Crystal; Space group; System; Method; Remark; Result; experimental value
ZnSrOTe; P6_3mc; -; PBEsol; -; "lowest zone-center optical phonon frequency (negative if imaginary) 37.45 cm^-1; mean high-frequency relative permittivity 6.283; long-wavelength index of refraction (isotropic average) 2.507"; -
CoNiAgCu; Pmm2; -1% uniaxial strain along [001]; PBEsol; -; net spin moment 0.51 Bohr magnetons per atom; -
AlFeMn14; Amm2; -; r2SCAN; -; net spin moment 3.40 Bohr magnetons per atom; -
MnTe2; P6_3mc; -; r2SCAN+rVV10; -; volume per atom 26.8 Å3/atom; MnTe2 (Pa-3): volume = 27.89 Å³/atom (diffraction)
Sc4PtNi2Al; R-3m; -1.5% biaxial strain in the (0001) plane; HSE12s; -; calculated band gap Eg 0.00 eV; -
Ga2SiGeO6; P31m; under an applied pressure of 3 GPa; PBEsol; -; reciprocal of the direction-averaged inverse hole effective mass 0.963 m0; -
V2Zr3Se10; C2/m; -; HSE06+D3(BJ); -; calculated band gap Eg 0.00 eV; -
antiperovskite Sc3InN; Pm-3m; +1.2% biaxial strain in the (111) plane; PBEsol; -; volume per atom 17.6 Å3/atom; unstrained Sc3InN (Pm-3m): volume = 17.60 Å³/atom (diffraction)
CuSrGe3; I4mm; -; HSE06; without LO-TO splitting; highest Γ-point phonon frequency 228 cm^-1; -
SnPb4Se3Te2; R3m; (11-20) plane strained biaxially by -0.75%; PET-OMat-S (machine-learned potential); -; volume per atom 31.4 Å3/atom; -
AuNi2Ta2; P4/mbm; -; EAM (force field); -; "shear modulus (VRH average) 69.28 GPa; VRH Young's modulus 187.8 GPa; elastic modulus C11 304.6 GPa; elastic modulus C12 169.8 GPa; elastic modulus C13 188.1 GPa; elastic modulus C33 252.6 GPa"; -
Ga4In3P4As3; R3m; (0001) plane strained biaxially by -3%; r2SCAN; -; volume per atom 22.6 Å3/atom; -
GeHfS2Te2; P-3m1; -; r2SCAN+rVV10; -; electronic density of states near the Fermi level (within about 0.2 eV) 0.254 states/eV per atom; -
YLaRb2Te4; P2/m; -; SevenNet-0 (machine-learned potential); without LO-TO splitting; highest Γ-point phonon frequency 132 cm^-1; -
CoPdNi4; C2/m; -; PET-OMat-S (machine-learned potential); without LO-TO splitting; highest Γ-point phonon frequency 278 cm^-1; -
SnHgRb2Se4; I-42m; -; r2SCAN; -; bulk elastic modulus 21 GPa; -
VMoN2; Pmma; -; r2SCAN; -; "length of lattice vector a 5.482 Å; b-axis lattice constant 2.806 Å; cell length c 4.858 Å; crystal density 7.772 g/cc; mean nearest-neighbor separation 2.103 Å"; -
ZnCN2; P6_3/mmc; -; PET-OMat-S (machine-learned potential); -; bulk elastic modulus 100 GPa; -
NbPt2Se3Te3; Cm; at 4 GPa; rVV10; doubtful: the average over energy may be far from the value at the Fermi level itself, and can even change the other way; electronic density of states near the Fermi level (within about 0.2 eV) 0.529 states/eV per atom; -
Sr2Pd3CdBi4; P-4m2; -; r2SCAN; doubtful; electronic density of states near the Fermi level (within about 0.2 eV) 0.312 states/eV per atom; -
Ga2Zn3CdAg2S8; P1; under an applied pressure of 8 GPa; HSE06; -; calculated min. direct gap 3.008 eV; -
HgCl2; Pnma; (100) plane strained biaxially by +1.5%; r2SCAN+D3(BJ); -; calculated min. direct gap 3.221 eV; unstrained HgCl2 (Pnma): optical gap = 4.45 eV (300 K, optical absorption edge)
Ni3CoSe4; P-43m; -; r2SCAN; -; "electronic density of states near the Fermi level (within about 0.2 eV) 0.615 states/eV per atom; spin polarisation in the vicinity of the Fermi level 49.25 %; shear modulus (VRH average) 23.43 GPa; VRH Young's modulus 61.11 GPa; elastic modulus C11 88.27 GPa; elastic modulus C12 33.87 GPa"; -
NiCo4RhRu2; P4/mmm; -; rVV10; "doubtful; without LO-TO splitting"; highest Γ-point phonon frequency 249 cm^-1; -
SnBeNa2P2; P3m1; constrained to the Na2BeGeP2 lattice; WC; -; calculated band gap Eg 0.52 eV; -
Pt3Se4Te2; Cm; under an applied pressure of 6 GPa; rev-vdW-DF2; -; electronic density of states near the Fermi level (within about 0.2 eV) 0.341 states/eV per atom; -
NiMo4Ta; P3m1; -; WC; -; electronic density of states near the Fermi level (within about 0.2 eV) 1.121 states/eV per atom; -
ZrTi3Si3Ge; Pm; +3.6% shear strain between [100] and [010]; HSE06; -; electronic density of states near the Fermi level (within about 0.2 eV) 0.249 states/eV per atom; -
Bi2Sc2Tl2S; I4/mmm; -; rVV10; -; volume per atom 30.5 Å3/atom; -
TlMg5Ag4; P4/mmm; -; HSE06; -; calculated band gap Eg 0.00 eV; -
VNi2PO7; Cm; moments aligned in the same direction; PBEsol; -; volume per atom 10.8 Å3/atom; -
Mo2TiSe6; P-31m; -; SCAN+rVV10; -; electronic density of states near the Fermi level (within about 0.2 eV) 0.412 states/eV per atom; -